DFT results

CdCoF4 in Cmmm, AFM, alternating (001) planes / rSCAN / highest spin moment of any atom 2.757 μB
BaHfN2 in R3m, -1.2% biaxial strain in the (0001) plane / GGA-PBEsol / strain energy Es 3.631 meV atom⁻¹ / average in-plane stress (tensile positive) -2.464 GPa
GdCu4Al8 in I4/mmm / PBE+U / a-axis lattice constant 8.863 Å / unit-cell parameter c 5.122 Å; vs observed: a = 8.751, c = 5.148 Å (single crystal)
AgBiCl4 in C2/m / PET-MAD-S 1.6+D3(BJ) (machine-learned potential) / formation enthalpy -1.0 eV/atom
monoclinic NaOH, uniaxial strain ∥ [010]: +1.5% / r²SCAN / V/N 10 A^3/atom; vs observed: unstrained NaOH (P21/m): volume 10.98 Å³/atom (diffraction)
Na2ThF6 in P-62m / GGA-PBEsol / formation enthalpy -3.6 eV/atom
MgCdS2 in R3m, -3% biaxial strain in the (10-10) plane / MACE-MPA-0 (machine-learned potential) / strain energy Es 10.06 meV atom⁻¹ / average in-plane stress (tensile positive) -2.152 GPa
Co6InO8 in I4/mmm / PBE+U / V/N 14 A^3/atom